When ordered Mg₀.₅Zn₀.₅Sc₂O₄ [F4̄3m] is calculated with SevenNet-0 (machine-learned potential), the mean atomic volume is 12.3 Å³ per atom.
When zincblende cadmium sulfide (-1.5% equibiaxial strain in (110)) is calculated with GGA-PBE, the mean atomic volume is 25.5 Å³ per atom. When unstrained CdS (F-43m) is measured, the volume is 24.81 Å³/atom (diffraction).
When barium copper oxide (BaCu₂O₂) [I4₁/amd] is calculated with r²SCAN, the mean atomic volume is 16.5 Å³ per atom. When BaCu2O2 (I41/amd) is measured, the volume is 16.48 Å³/atom (diffraction).
We ran GGA-PBE on sodium chromium selenide (NaCrSe₂) [R3̄m] and found that its mean atomic volume is 21.0 Å³ per atom. As measured, it has a volume of 20.34 Å³/atom (4 K, diffraction).
When ordered Ge₀.₅Si₀.₅O₂ [C2] (-0.8% equibiaxial strain in (001)) is calculated with LDA, the mean atomic volume is 14.7 Å³ per atom.
When B2 RuSc is calculated with GGA-PBEsol, the mean atomic volume is 15.9 Å³ per atom. Measurements on RuSc (Pm-3m) find a volume of 16.43 Å³/atom (diffraction).
When Si3C2 [Imm2] (at 20 GPa) is calculated with GFN1-xTB (tight binding), the mean atomic volume is 11.3 Å³ per atom.
We ran GGA-PBEsol on iridium cobalt nickel silicide (IrCoNi₂Si₄) [Pm] (-1.5% equibiaxial strain in (001)) and found that its mean atomic volume is 12.2 Å³ per atom.
When Ga₅AlPAs₅ [P3m1] ([11̄00] axis strained uniaxially by +1.5%) is calculated with SevenNet-0 (machine-learned potential), the mean atomic volume is 23.4 Å³ per atom.
When ordered MgScAl₀.₅Ga₀.₅O₄ [Pm] is calculated with GGA-PBEsol, the mean atomic volume is 11.0 Å³ per atom.
When ordered PbZr₀.₅Ti₀.₅O₃ [I4/m] is calculated with PET-OMat-S (machine-learned potential), the mean atomic volume is 13.5 Å³ per atom.
When intermetallic AgBi [P4/mmm] is calculated with PET-OMat-S (machine-learned potential), the mean atomic volume is 24.9 Å³ per atom.
We ran SevenNet-l3i5 (machine-learned potential) on intermetallic LiZrNbAg [Pmm2] and found that its mean atomic volume is 18.4 Å³ per atom.
When MnZn3 [Pm-3m] is calculated with GGA-PBE (remark: not the ground state), the mean atomic volume is 13.9 Å³ per atom. In experiments on it, the volume is 14.38 Å³/atom (diffraction).
When gallium aluminum arsenide (Ga₂AlAs₃) [P3m1] (-0.75% equibiaxial strain in (0001)) is calculated with GGA-PBEsol, the mean atomic volume is 22.5 Å³ per atom.
When hafnium niobium molybdenum nitride (Hf₂NbMoN₄) [P3m1] (+0.8% equibiaxial strain in (0001)) is calculated with GGA-PBE, the mean atomic volume is 11.4 Å³ per atom.
We ran CHGNet 0.3.0 (machine-learned potential) on Si₂CGe [P3m1] (remark: doubtful: it relaxed to a cell whose proportions differ from the given one's by over 8%) and found that its mean atomic volume is 14.5 Å³ per atom.
We ran GFN1-xTB (tight binding) on ordered Sn₀.₃Ge₀.₃Si₀.₄ [Imm2] ([010] axis strained uniaxially by +1.5%) and found that its mean atomic volume is 25.7 Å³ per atom.
When B₃N₂P [Imm2] ([100] axis strained uniaxially by +1.6%) is calculated with GFN1-xTB (tight binding), the mean atomic volume is 7.9 Å³ per atom.
When AgCu2Sn [Pmm2] is calculated with MACE-MPA-0 (machine-learned potential), the mean atomic volume is 16.2 Å³ per atom.
When V₅CN₄ [R3̄m] (at 6 gigapascals) is calculated with r²SCAN, the mean atomic volume is 8.5 Å³ per atom.
We ran Stillinger-Weber (force field) on ordered CdS₀.₂₅Se₀.₅Te₀.₂₅ [P3m1] and found that its mean atomic volume is 28.4 Å³ per atom.
When TiW3CN3 [P3m1] is calculated with GGA-PBE, the mean atomic volume is 10.3 Å³ per atom.
When potassium yttrium sulfide (KYS₂) [R3̄m] (+3% equibiaxial strain in (0001)) is calculated with GGA-PBE, the mean atomic volume is 27.3 Å³ per atom. In experiments on unstrained KYS2 (R-3m), the volume is 25.54 Å³/atom (293 K, diffraction).